ordered Ge$_{0.5}$Si$_{0.5}$O$_2$ (P2$_1$, No. 4) (fixed SnSiO$_4$ cell) was studied in HSE06@PBE, where its computed smallest direct gap equals 6.129 eV. Ge2SSe3 (P3m1) was studied in r²SCAN+D3(BJ)+SOC (remark: doubtful: it includes the strain energy of another functional's geometry), where its formation energy equals -0.20 eV/atom. Within DFT (r2SCAN), NbO2 (Pa-3) (on the lattice of RuO2) is found to have a density of states within about 0.4 eV of the Fermi level of 0.606 states/eV per atom. Within DFT-PBE, ordered MnSe$_{0.25}$Te$_{0.75}$ (P$\bar{6}$m2, No. 187) is found to have a formation energy of -0.22 eV/atom. Within DFT-PBEsol, Ir1 Pd1 Pt2 Si4 (Pm, No. 6) is found to have a density of states within about 0.2 eV of the Fermi level of 0.240 states/eV per atom. Ga2O3 (Cc) was studied in PET-MAD-S 1.6 (machine-learned potential), where its volume equals 13.3 Å³/atom. When Ga2O3 (C2/m) is measured, the volume is 10.44 Å³/atom (273 K, diffraction). Within SevenNet-l3i5 (machine-learned potential), HfTi3TaN5 (R3m) is found to have a shear modulus (Hill average) of 106.5 GPa, a Young's modulus (Hill average) of 282.0 GPa, an elastic constant C11 of 398.1 GPa, an elastic constant C12 of 186.7 GPa, an elastic constant C13 of 215.6 GPa and an elastic constant C33 of 383.0 GPa. Within DFT (r2SCAN), C1 Hf1 N1 Nb1 (R3m, No. 160) (uniaxially strained by +3% along [1$\bar{1}$00]) is found to have a volume of 11.7 Å³/atom. silica (Pccn, No. 56) was studied in optB88-vdW, where its electron effective mass equals 0.54 m_e. Experimentally, SiO2 (amorphous) has an electron mass of 0.5 m_e (film, tunnelling effective mass, thermally grown thin oxide, Fowler-Nordheim tunnelling). titanium dioxide (P4$_2$/nmc, No. 137) was studied in PET-MAD-S 1.6 (machine-learned potential), where its volume equals 9.9 Å³/atom. Measurements on TiO2 (P42/mnm) find a volume of 10.41 Å³/atom (diffraction). Si4Ge3C (P-43m) was studied in GFN1-xTB (tight binding), where its volume equals 19.5 Å³/atom. Within PET-MAD-S 1.6 (machine-learned potential), Ba1 Hg1 O2 (R$\bar{3}$m, No. 166) (uniaxially strained by +0.8% along [1$\bar{1}$00]) is found to have a volume of 23.9 Å³/atom. Measurements on unstrained Ba1 Hg1 O2 (P6322) find a volume of 20.59 Å³/atom (diffraction). Cd1 Mg1 O4 Zn2 (Amm2, No. 38) (uniaxially strained by -0.8% along [010]) was studied in DFT-PBEsol, where its lowest optical phonon at the zone centre (negative if imaginary) equals 38.31 cm⁻¹. S2 Se2 Sn1 Zr1 (C2, No. 5) (uniaxially strained by +3% along [010]) was studied in DFT-PBEsol (remark: doubtful: it relaxed to a cell whose proportions differ from the given one's by over 8%), where its computed band gap equals 0.83 eV. I1 In1 Te1 (P2$_1$/c, No. 14) (fixed AuTeI cell) was studied in GLLB-SC, where its hole mass (harmonic mean over directions) equals 0.525 m_e. InGaNAs (R3m) was studied in PET-OMat-S (machine-learned potential) (remark: without LO-TO splitting), where its highest zone-center phonon equals 490 cm-1.